First-principles data

Q: What does DFT-LDA give for fergusonite lanthanum orthoniobate (C2/c)?
A: The lattice constant a is 7.158 Å, the lattice constant b is 11.266 Å, the lattice constant c is 5.101 Å and the cell angle β is 129.74 degrees.
As measured, it has a = 5.558, b = 11.529, c = 5.201 Å (monoclinic fergusonite, 300 K, I2/a setting, powder XRD, on the paper's own axes).